Computed values

- TaNbCN (space group Imm2): DFT (PBE) volume per atom 11.2 A^3/atom
- monoclinic ordered Hf$_{0.5}$Ti$_{0.5}$O$_{2}$ (space group C2/m, monoclinic): DFT (PBEsol) volume per atom 12.7 A^3/atom
- ullmannite (nickel antimony sulfide): r2SCAN meta-GGA volume per atom 17.4 A^3/atom; vs observed: volume 17.41 Å³/atom (diffraction)
- Cs2SnI6 (space group Fm-3m): revPBE+D3(BJ) volume per atom 44.7 A^3/atom; vs observed: volume 43.67 Å³/atom (293 K, diffraction)
- MgLiSn (space group F-43m): AM05 volume per atom 21.7 A^3/atom
- rhombohedral potassium bismuthate (KBiO$_{3}$) (space group R$\bar{3}$, rhombohedral): MACE-MPA-0 (machine-learned potential) volume per atom 18.1 A^3/atom
- orthorhombic Pd$_{2}$NiCo (space group Pmm2, orthorhombic): EAM (force field) volume per atom 13.1 A^3/atom
- orthorhombic tridymite (silica) (space group C222$_{1}$, orthorhombic): MACE-MPA-0 (machine-learned potential) volume per atom 15.8 A^3/atom; vs observed: volume 15.08 Å³/atom (diffraction)
- tetragonal Mo$_{2}$WNb$_{2}$ (space group I4/mmm, tetragonal): MACE-MPA-0 (machine-learned potential) volume per atom 16.7 A^3/atom
- tetragonal PdAgNaH$_{4}$ (space group I$\bar{4}$m2, tetragonal): DFT (PBE) volume per atom 11.7 A^3/atom
- SbAs (space group R3m): PET-OMat-S (machine-learned potential) volume per atom 26.5 A^3/atom; vs observed: SbAs (R-3m): volume 25.35 Å³/atom (diffraction)
- orthorhombic AuCa$_{3}$ (space group Pnma, orthorhombic): PET-OMat-S (machine-learned potential) volume per atom 33.0 A^3/atom; vs observed: volume 33.03 Å³/atom (diffraction)
- monoclinic Al$_{4}$ZrBaSiGe$_{3}$ (space group Pm, monoclinic): MACE-MPA-0 (machine-learned potential) volume per atom 21.7 A^3/atom
- trigonal AlCuNi (space group P3m1, trigonal): DFT (PBEsol) volume per atom 12.1 A^3/atom
- triclinic WZr$_{3}$O$_{8}$ (space group P1, triclinic): SevenNet-0 (machine-learned potential) volume per atom 12.1 A^3/atom
- tetragonal PbZr$_{2}$SiO$_{8}$ (space group I$\bar{4}$m2, tetragonal): DFT (PBE) volume per atom 12.9 A^3/atom
- orthorhombic tantala (Ta$_{2}$O$_{5}$) (space group Pmmn, orthorhombic): r2SCAN meta-GGA volume per atom 13.9 A^3/atom; vs observed: Ta2O5 (Pmmm): volume 12.73 Å³/atom (diffraction)
- NiCuAl3 (space group P3m1): MACE-MPA-0 (machine-learned potential) volume per atom 14.2 A^3/atom
- fcc zirconium: PET-MAD-S 1.6 (machine-learned potential) volume per atom 23.6 A^3/atom; vs observed: Zr (Im-3m): volume 23.72 Å³/atom (diffraction)
- monoclinic In$_{2}$GeSiO$_{7}$ (space group Cm, monoclinic): SevenNet-0 (machine-learned potential) volume per atom 12.9 A^3/atom
- rhombohedral Nb$_{2}$LiNaO$_{6}$ (space group R3, rhombohedral): SevenNet-0 (machine-learned potential) volume per atom 12.6 A^3/atom
- Li2IrGa (space group F-43m): DFT (PBEsol) volume per atom 13.0 A^3/atom; vs observed: Li2IrGa (Fm-3m): volume 13.77 Å³/atom (diffraction)
- NiAs-type ScTe (space group P63/mmc): DFT (PBEsol) volume per atom 24.4 A^3/atom
- Ba4Hf3ZrS12 (space group P-1): PET-OMAD-S (machine-learned potential) volume per atom 24.0 A^3/atom